Calculated properties

formula, symmetry, theory, mean atomic volume [Å3/atom], experimental value
intermetallic Hf4MnRh3, #123, DFT (r2SCAN), 16.8, -
(SeCl3)(AsF6), P21/c, r2SCAN+rVV10, 18.1, volume = 19.31 Å³/atom (diffraction)